DFT results

CsIBr2 (space group R-3m), (11-20) surface, 12.8 Å film by HSE06 => calculated VBM–CBM gap 3.02 eV
VCoGe(100) slab (space group Pnma), 6.0 Å thick film by HSE06 => calculated VBM–CBM gap 0.00 eV
KZrTe$_2$ (space group R3m) by HISS+SOC => calculated VBM–CBM gap 0.00 eV
VW$_2$Ge$_3$Si$_3$(110) slab (space group I4mm), 6.8 Å thick film by HSE06 => calculated VBM–CBM gap 0.00 eV
HfSnTe2 (space group P4mm) by BEEF-vdW => calculated VBM–CBM gap 0.00 eV
MgNi4Ga3 (space group R-3m), (10-10) surface, 3.6 Å film by r2SCAN => calculated VBM–CBM gap 0.00 eV
TaRh$_3$(0001) slab (space group P6$_3$/mmc), 4.4 Å thick film by HSE06 => calculated VBM–CBM gap 0.00 eV
TiNb$_3$C$_2$N$_2$(100) slab (space group I4/mmm), 10.9 Å thick film by HISS => calculated VBM–CBM gap 0.00 eV
SbGaTe$_3$ (space group P2$_1$/m) by HSEsol => calculated VBM–CBM gap 0.58 eV
TiMo2, (110) film, about 11 Å thick, with Al for the outermost Ti by r2SCAN => calculated VBM–CBM gap 0.00 eV
LaCuGa(10$\bar{1}$0) slab (space group P$\bar{6}$2m), 18.2 Å thick film by HSE06 => calculated VBM–CBM gap 0.00 eV
RaS$_2$(010) slab (space group C2/c), 4.8 Å thick film by HSE12s => calculated VBM–CBM gap 2.96 eV
Pb$_2$CdTe$_3$(11$\bar{2}$0) slab (space group P$\bar{3}$m1), 11.1 Å thick film by HSE06 => calculated VBM–CBM gap 1.29 eV
PdCuZnAl (space group F-43m), (110) surface, 8.4 Å film by r2SCAN+SOC => calculated VBM–CBM gap 0.00 eV
K$_6$AsBi(11$\bar{2}$0) slab (space group P$\bar{6}$m2), 11.9 Å thick film by HSE06 => calculated VBM–CBM gap 0.44 eV
Zr$_2$Sn(10$\bar{1}$0) slab (space group P6$_3$/mmc), 8.7 Å thick film by MS-B86bl => calculated VBM–CBM gap 0.00 eV
Zr$_3$Ru$_3$Ge$_2$Si (space group P$\bar{6}$2m) by HISS => calculated VBM–CBM gap 0.00 eV
LiTiSi$_2$O$_6$(001) slab (space group C2/c), 9.9 Å thick film by r2SCAN+D3(BJ) => calculated VBM–CBM gap 1.02 eV
ZrAg$_2$(100) slab (space group I4/mmm), 8.8 Å thick film by r2SCAN+SOC => calculated VBM–CBM gap 0.00 eV
Pt$_3$TeS$_2$Se$_3$ (space group Cm) by HSE12 (remark: doubtful) => calculated VBM–CBM gap 0.34 eV
Ba$_2$GeO$_4$ (barium orthogermanate) (space group P2$_1$/m) by HSE06 => calculated VBM–CBM gap 5.57 eV
RaAg$_2$SnS$_4$(010) slab (space group I222), 14.5 Å thick film by r2SCAN => calculated VBM–CBM gap 1.44 eV
W$_5$Ag (space group Cmmm) by HISS => calculated VBM–CBM gap 0.00 eV
Y6AsSe5 (space group C2/m), (010) surface, 18.1 Å film by HSE06 => calculated VBM–CBM gap 0.00 eV
ZrRu2SiGe (space group I4mm) by MS-PBEl => calculated VBM–CBM gap 0.00 eV
rhombohedral chromium(III) chloride (space group R$\bar{3}$), atomically thin sheet, 2-layer by LDA => calculated VBM–CBM gap 1.46 eV [observed: CrCl3 (2D monolayer of edge-sharing CrCl6 octahedra, R-3): band gap = 2.68 eV (monolayer, film, 4.3 K, scanning tunnelling spectroscopy)]
NaTiAlTaO$_6$ (space group R3) by QSGW => calculated VBM–CBM gap 3.09 eV
ZrMoSe$_4$ (space group Cm), atomically thin sheet, 1L by HSE06+D3(BJ) => calculated VBM–CBM gap 0.79 eV
BaMg$_2$Zn$_2$Ge$_2$ (space group R$\bar{3}$m) by r2SCAN => calculated VBM–CBM gap 0.00 eV
HfMoZr4N6 (space group Pm) by rev-vdW-DF2 => calculated VBM–CBM gap 0.00 eV
LuSn$_2$, (001) thin film, around 8 Å in thickness by LDA+U => calculated VBM–CBM gap 0.00 eV
Nb$_2$Mo$_2$O$_{11}$ (space group R$\bar{3}$m), atomically thin sheet, 1L by HSE12 => calculated VBM–CBM gap 4.17 eV